formula  space group  system  experiment  functional  remark  result
monoclinic RhSnS  P2$_{1}$/c  -  -  r2SCAN meta-GGA  -  net moment 0.00 μB/atom
orthorhombic Au$_{2}$SnTeS$_{2}$  Imm2  -  -  r2SCAN+rVV10  -  density 7.42 g/cm³; energy above competing phases 230 meV/atom; cohesive energy 3.35 eV/atom
monoclinic Zn$_{3}$Al$_{2}$S$_{6}$  C2  -  -  HSE06 hybrid DFT  -  net moment 0.00 μB/atom
hexagonal Cu$_{3}$Si  P6$_{3}$/mmc  -  -  DFT (PBEsol)  -  shear modulus 60 GPa; Young's modulus 161 GPa
orthorhombic perovskite PrInO$_{3}$  -  (121) facet  -  r2SCAN+rVV10  4f levels left out  ionization energy 6.11 eV
orthorhombic MoCoB  Pnma  (112) facet, no spin  -  r2SCAN meta-GGA  -  surface energy 3.31 J/m2
La10Cu2Sn3Bi3  P-62m  -  -  r2SCAN+rVV10  -  net moment 0.32 μB/atom
trigonal CaYNi$_{2}$Ge$_{2}$  P-3m1  (0001) facet  -  PET-MAD, on structures that it relaxed and DFT didn't  on the Ca side of (0001), with the saddle 0.05 eV below the gas  barrier to splitting gaseous NH3 by a learned potential, which relaxed the structures 0.00 eV
orthorhombic Bi$_{2}$WO$_{6}$  Aea2  against: GaAs  -  G₀W₀@r2SCAN  -  calculated band gap by G0W0 3.43 eV
ZnSO4  F-43m  -  -  r2SCAN+U, scaled to measurement  -  energy of Mn²⁺'s emission from r2SCAN+U 2.71 eV
orthorhombic Sc$_{2}$AgTe  Cmcm  -  -  r2SCAN meta-GGA  -  volume 23.2 Å³/atom
spinel CdAl$_{2}$O$_{4}$  -  -  -  r2SCAN meta-GGA  -  binding energy of a hydrogen-like donor 69.3 meV; orbital radius of a hydrogen-like donor 11.3 Å; static permittivity that screens a point charge 9.2
La2NiO4  Cmce  -  ordered moment 1.7 μB (for Ni, roughly, by neutron diffraction)  r2SCAN+U  -  largest atomic moment 1.61 μB; magnetisation 0.00 T; lead of parallel spins over the best other order -120 meV per magnetic atom
orthorhombic Sr$_{3}$Ag$_{4}$Ga$_{4}$  Immm  neutral Sr vacancy, Sr-rich  -  r2SCAN meta-GGA  -  defect formation energy 2.80 eV
monoclinic Ti$_{3}$MoB$_{4}$  Pm  -  -  r2SCAN meta-GGA  -  energy of formation -0.89 eV/atom
LaYO2(O2)  Cm  (001) surface  -  r2SCAN meta-GGA  -  surface energy 0.95 J/m2